rhombohedral BiSb₃Se₃Te₃ in R3m, rhombohedral, -2.25% biaxial strain in the (001) plane, other dimensions held / HSEsol / calculated band gap 0.18 eV
rhombohedral PbSb₂O₆ in R3̄m, rhombohedral / B3LYP / calculated smallest direct gap 3.789 eV
rhombohedral ReSSe in R3m, rhombohedral / PBE+D3(BJ) / formation energy -0.26 eV/atom
monoclinic PbS₂O₅ in P2₁/c, monoclinic, +3% biaxial strain in the (001) plane / PBEsol / hole mass (harmonic mean over directions) 1.733 m_e / energy relative to the unstrained cell 2.254 meV/atom / mean in-plane stress, positive in tension 1.039 GPa
orthorhombic Ce₂HfO₆ in Immm, orthorhombic, +2% uniaxial strain along [100] / PBEsol / volume 12.3 Å³/atom
AuNi3Sn4 in P2/m / PW91 (remark: without LO-TO splitting) / highest zone-center phonon frequency 258 cm-1
hexagonal-diamond Ge / LDA / shear modulus (Hill average) 53.85 GPa / Young's modulus (Hill average) 129.7 GPa / elastic constant C11 151.8 GPa / elastic constant C12 38.15 GPa / elastic constant C13 25.32 GPa / elastic constant C33 175.8 GPa; vs observed: Ge (Fd-3m): shear modulus 55.3 GPa, Young's modulus 138 GPa
CdHgSe2 in P-4m2, -1% biaxial strain in the (001) plane / PBEsol / energy relative to the unstrained cell 0.769 meV/atom / mean in-plane stress, positive in tension -0.413 GPa
cubic Ag₃Zn in Pm3̄m, cubic / rSCAN (remark: doubtful) / density of states within about 0.2 eV of the Fermi level 0.252 states/eV per atom
monoclinic BaSrTi₂O₆ in Pm, monoclinic / PET-OMAD-S (machine-learned potential) / volume 12.3 Å³/atom
tetragonal CaOsSe₃ in I4/mcm, tetragonal / LDA / calculated band gap 0.00 eV
rhombohedral GaInPSb in R3m, rhombohedral, +1.6% uniaxial strain along [0001] / PET-MAD-S 1.6 (machine-learned potential) / lowest optical phonon at the zone centre (negative if imaginary) 53.60 cm⁻¹
hcp Li in P63/mmc, +5.4% shear strain between [11-20] and [1-100] / RPBE / density of states within about 0.2 eV of the Fermi level 0.486 states/eV per atom / mean Fermi velocity 7.733 10⁵ m/s / energy relative to the unstrained cell 1.451 meV/atom / shear stress 0.353 GPa
Hf3TiO8 in P-4m2 / r2SCAN / calculated band gap 2.76 eV
hexagonal BaGa₅ in P6/mmm, hexagonal / PBE / bulk modulus 38 GPa
monoclinic MoSn₂Se₆ in C2/m, monoclinic / r2SCAN (remark: not the ground state; doubtful: it includes the strain energy of another functional's geometry) / formation energy -0.36 eV/atom
Na in Fm-3m / MACE-MPA-0 (machine-learned potential) / energy relative to the bcc structure -1.69 meV/atom
tetragonal YScInN₃ in I4mm, tetragonal / PBE / elastic Debye temperature 568.3 K
delta-MoN in P63mc, +0.75% uniaxial strain along [0001] / PBE / lattice constant a 5.732 Å / lattice constant c 5.715 Å / density 8.983 g/cm³ / mean distance to the nearest neighbour 2.153 Å / shortest distance from N to its first shell of neighbours 2.137 Å / longest distance from N to its first shell of neighbours 2.235 Å; vs observed: unstrained MoN (P63mc): a = 5.737, c = 5.619 Å (powder, neutron diffraction); unstrained MoN (hexagonal): density 9.2 g/cm³ (298 K)
monoclinic SbGaAl₆N₈ in Pm, monoclinic / PET-OMAD-S (machine-learned potential) / formation energy -1.00 eV/atom
Si4Ge3Sn in Pm, +0.75% biaxial strain in the (100) plane / PET-MAD-S 1.6 (machine-learned potential) / energy relative to the unstrained cell 1.450 meV/atom / mean in-plane stress, positive in tension 1.300 GPa
orthorhombic Rb₂Ni₃S₄ in Fmmm, orthorhombic, -2.25% uniaxial strain along [010] / PET-OMat-S+D3(BJ) (machine-learned potential) / energy relative to the unstrained cell 1.864 meV/atom / uniaxial stress, positive in tension -1.296 GPa
PbZrO2Se in P4/mmm / PET-OMat-S (machine-learned potential) / volume 19.3 Å³/atom
trigonal Ga₃PAs₂ in P3m1, trigonal / HSE06@PBE / calculated band gap 1.28 eV
PdSe in F-43m / SevenNet-l3i5 (machine-learned potential) / formation energy -0.27 eV/atom
MoCu5 in R-3c, -1.5% biaxial strain in the (0001) plane / LDA / strain normal to the (0001) plane 1.328 %
SnSe₂, free-standing 2D crystal, +1.5% biaxial strain in its plane / PBEsol (remark: without LO-TO splitting) / highest zone-center phonon frequency 252 cm-1
rhombohedral Ge₂SSe in R3̄m, rhombohedral / PBE / formation energy -0.20 eV/atom
trigonal W₂MoCrN₄ in P3̄m1, trigonal, +0.75% uniaxial strain along [11-20] / PBEsol (remark: doubtful) / volume 9.5 Å³/atom
monoclinic CuMn₂BiTe₄ in Cm, monoclinic, +4.5% biaxial strain in the (010) plane / PBE / longest distance from Bi to its first shell of neighbours 3.212 Å / strain normal to the (010) plane -5.083 %
rutile (TiO₂), +2% uniaxial strain along [001] / MACE-MPA-0 (machine-learned potential) / energy relative to the unstrained cell 4.409 meV/atom / uniaxial stress, positive in tension 6.568 GPa
cubic BaZrO₃ in Pm3̄m, cubic, at 5 GPa / BLYP (remark: without LO-TO splitting) / highest zone-center phonon frequency 494 cm-1; vs observed: BaZrO3 (cubic perovskite, Pm-3m) at ambient pressure: highest zone-centre phonon 516 cm⁻¹ (single crystal, infrared reflectivity with Kramers-Kronig analysis)